Calculated properties

Ag5Ba (P6/mmm); OFR2; V/N 21.8 Å^3/atom [observed: volume = 22.42 Å³/atom (diffraction)]
ScLuN2 (C2/m); SevenNet-0 (machine-learned potential); V/N 12.5 Å^3/atom
Ni2MgAsP (Fmm2); HSE06; V/N 14.1 Å^3/atom
WTaN2 (Cmc2_1); r²SCAN; V/N 10.5 Å^3/atom
Hf2SSe2Te (P3m1), +1.5% uniaxial strain along [11-20]; r²SCAN+D3(BJ); V/N 26.0 Å^3/atom
Tl2SrO2 (R-3m); HSE06+D3(BJ); V/N 19.8 Å^3/atom
AlNiCo2 (P4/mmm), P = 3 GPa; PBEsol; V/N 10.8 Å^3/atom
Ti5Al2 (C2/m); LDA; V/N 15.7 Å^3/atom
MoScN3 (Ama2), biaxially strained by +3% in the (100) plane; HSE06; V/N 13.4 Å^3/atom
SnKFI2 (P2_1/m), biaxially strained by +3% in the (001) plane; rVV10; V/N 32.8 Å^3/atom
ordered Mg0.5Cd0.5S (P-4m2); PBEsol; V/N 23.6 Å^3/atom
Fe2YGe2 (I4/mmm); rMS-RPBEl (remark: doubtful: it relaxed to a cell whose proportions differ from the given one's by over 8%); V/N 16.6 Å^3/atom